First-principles data

Ti2Mo2C3 (space group C2/m), +0.75% biaxial strain in the (001) plane | PBEsol | volume: 11.2 Å³/atom
In4NP3 (space group R3m), +1% (0001) biaxial strain | GFN1-xTB (tight binding) | volume: 24.7 Å³/atom
Ra2Zn4AsP3 (space group Amm2) | r2SCAN+rVV10 | volume: 22.2 Å³/atom
Ba2SH2 (space group P-3m1), under 8 GPa | BLYP | volume: 22.7 Å³/atom
In4Al2AsSb5 (space group P3m1), -2% (0001) biaxial strain | r2SCAN+D3(BJ) | volume: 30.7 Å³/atom
SrPtPb3 (space group I4mm), under 5 GPa | r2SCAN | volume: 27.2 Å³/atom
Ca2PdO4 (space group Cmmm) | LDA | volume: 13.6 Å³/atom
Ca2MgNSb (space group P4/mmm) | MS2 | volume: 20.7 Å³/atom
Y2OsAgC (space group P4/mmm) | r2SCAN | volume: 19.3 Å³/atom
GaAl3As3Bi (space group Pmm2) | PET-MAD-S 1.6 (machine-learned potential) | volume: 25.0 Å³/atom
Hf2S (space group P-3m1) | HSE06 | volume: 19.3 Å³/atom
LiCdAlTe3 (space group Cm) | HSE06 | volume: 31.6 Å³/atom
MoRu3 (space group Pmm2) | MACE-MPA-0 (machine-learned potential) | volume: 14.4 Å³/atom
KAlSnO4 (space group I-4) | HSE06 | volume: 18.0 Å³/atom
TiHfPtSe6 (space group P312) | r2SCAN+rVV10 | volume: 23.5 Å³/atom
L12 Fe3Ga | HSE06 | volume: 12.8 Å³/atom; vs measured: volume = 12.45 Å³/atom (diffraction)
SrMg2O3 (space group Immm) | WC | volume: 12.3 Å³/atom
Mg2YPd3 (space group P4/mmm) | LDA | volume: 16.8 Å³/atom
Ta4Cr (space group R-3m) | r2SCAN+rVV10 | volume: 16.7 Å³/atom
Ga5Al3Sb4As4 (space group Amm2), +3% strain applied along the [100] axis | PBEsol | volume: 26.0 Å³/atom
SrThBr6 (space group R-3), -1% (0001) biaxial strain | PBEsol | volume: 36.2 Å³/atom
Ag3ScIn2Se6 (space group C2/m) | r2SCAN+SOC | volume: 27.4 Å³/atom
HfVSe2Te2 (space group P-6m2) | BEEF-vdW | volume: 26.5 Å³/atom
Rb2NaCaF6 (space group Fm-3m), under 3 GPa | PET-OMAD-S (machine-learned potential) | volume: 16.2 Å³/atom
Zr2GeAsTe2 (space group P-4m2) | r2SCAN+D3(BJ) | volume: 21.8 Å³/atom
α-GeTe, +1% strain applied along the [1-100] axis | PBEsol | volume: 26.3 Å³/atom; vs measured: unstrained GeTe (Fm-3m): volume = 27.27 Å³/atom (diffraction)
TiSi (space group P4/mmm) | PBEsol | volume: 14.0 Å³/atom
Mg2AsP7 (space group P1) | TM | volume: 19.6 Å³/atom
In2Ga2PSb3 (space group Cm), at 1.5 GPa | PBEsol | volume: 28.3 Å³/atom
CaAl2O4 (space group P6322) | HSE06 | volume: 13.4 Å³/atom; vs measured: CaAl2O4 (P21/c): volume = 12.73 Å³/atom (diffraction)
La2O2Se (space group P-3m1), under 2 GPa | r2SCAN | volume: 20.3 Å³/atom; vs measured: La2O2Se (P-3m1) at ambient pressure: volume = 20.44 Å³/atom (diffraction)
TiNi2Si2 (space group I4/mmm), at 10 GPa | HSE06 | volume: 12.0 Å³/atom